Computed values

compound	space group	case	method	remark	result	observed
CaB2HfO6	R-3c, No. 167	-3.6% biaxial strain in the (0001) plane	DFT (PBEsol)	-	average volume per atom 11 A^3/atom	-
SrNbNO2	I4cm	-	DFT (PBEsol)	-	lowest Γ-point phonon frequency excluding acoustic modes (imaginary reported as negative) 95.37 cm⁻¹	-
TaNb3Au6	Amm2, No. 38	-	r2SCAN+SOC	-	computed bandgap 0.0 eV	-
Sr2CdCu	R3m, No. 160	-	r2SCAN meta-GGA	-	mass density 4.069 g/cm³; mean nearest-neighbour distance 3.002 Å; unit-cell parameter a 4.580 Å; c 23.67 Å; Cd-site bond length averaged over the 3 nearest neighbours 2.644 Å	-
Mo3S4Se2	P3m1, No. 156	-	r2SCAN meta-GGA	-	DOS within ~0.2 eV of EF 0.436 states/eV per atom	-
BeS	P42/mnm	-	r2SCAN meta-GGA	-	average volume per atom 15 A^3/atom	-
SrAg2In	F-43m	-	HSE06 hybrid DFT	without LO-TO splitting	highest optical phonon frequency at Γ 150 cm⁻¹	-
HfTiSn2C4	P3m1	-2% biaxial strain in the (11-20) plane	r2SCAN meta-GGA	-	total (electronic + ionic) dielectric constant 17	-
N	P63/mmc	at 0.5 GPa	HSE06+D3	doubtful: two programs disagree under rVV10	average volume per atom 20 A^3/atom	-
LaRuIn5	P4/mmm, No. 123	-	r2SCAN meta-GGA	-	average volume per atom 24 A^3/atom	-
SrCuGe	P6_3/mmc, No. 194	-	PET-OMAD-S (machine-learned potential)	-	E_form -0.4 eV/atom	-
Y3InN	Pm-3m, No. 221	+2.25% biaxial strain in the (001) plane	BEEF-vdW	-	average volume per atom 23 A^3/atom	-
full-Heusler LuPd2Sn	-	+2.25% shear strain between [001] and [110]	DFT-LDA	-	DOS within ~0.2 eV of EF 0.434 states/eV per atom; avg. Fermi velocity vF 5.583 10⁵ m/s; E_strained − E_unstrained 1.284 meV/atom; shear stress 1.037 GPa	-
Sc5Ga3N8	R-3m, No. 166	on the lattice of Sc5Al3N8	HSE06 hybrid DFT	-	computed bandgap 1.9 eV	-
Ca4AsP11	P1, No. 1	-	r2SCAN meta-GGA	without LO-TO splitting	highest optical phonon frequency at Γ 472 cm⁻¹	-
orthorhombic ZrMo2O8	-	+0.8% biaxial strain in the (001) plane	HSE06 hybrid DFT	-	computed Eg (direct) 4.829 eV	-
3R-NbS2	R3m, No. 160	-	GFN1-xTB (tight binding)	doubtful: it relaxed to a cell whose proportions differ from the given one's by over 8%; without LO-TO splitting	highest optical phonon frequency at Γ 344 cm⁻¹	highest zone-centre phonon = 450 cm⁻¹ (3-layer polytype, Raman spectroscopy)
Mg3Ir2ZnSi2	P3m1, No. 156	-	MS-PBEl	-	average volume per atom 16 A^3/atom	-
CdPb3Se3Te	R3m, No. 160	-	HISS	-	lowest Γ-point phonon frequency excluding acoustic modes (imaginary reported as negative) 36.55 cm⁻¹	-
BaNiO2	Cmcm, No. 63	+1.2% shear strain between [001] and [010]	revTPSS	-	computed Eg (direct) 0.722 eV	-
Cd4ZnS5	R3m, No. 160	-	SevenNet-l3i5+D3(BJ) (machine-learned potential)	without LO-TO splitting	highest optical phonon frequency at Γ 315 cm⁻¹	-
InGa5Sb6	Pmm2, No. 25	-	rev-vdW-DF2	doubtful: it includes the strain energy of another functional's geometry	E_form -0.1 eV/atom	-
Ti4N3	Cmmm	-	WC	-	DOS within ~0.2 eV of EF 0.521 states/eV per atom	-
InGa4P3As2	I-4m2	-	HSE06 hybrid DFT	-	CBM effective mass 0.09 m_0	-